Computed values

compound & symmetry & system & theory & calculated E_gap [eV] & experiment \\
\hline
Mg2Pd3Sn2 & R3m & (11-20) surface, 6.7 Å film & r²SCAN & 0.0 & - \\
V2Pd & P4/nmm & (100) surface, 4.4 Å film & HSE & 0.0 & - \\
In2HfO5(001) & Cmcm & 5.4 Å thick film & r2SCAN+D3(BJ) & 1.9 & - \\
Cs2Tl3Cl5 & C2/m & - & HISS & 4.2 & - \\
ScZrSe3 & P-6c2 & - & HISS & 0.0 & - \\
LiO & Pnma & (001) surface, 12.3 Å film & HISS & 4.8 & bulk LiO (P63/mmc): optical gap 3.0 eV (powder, 295 K, UV/Vis diffuse reflectance) \\
FePt4Pd & - & (101) film, about 11 Å thick & HSE12s & 0.0 & - \\
indium phosphide & - & (110)-cut slab, around 10 Å in thickness & GW (G0W0@r2SCAN) & 1.9 & - \\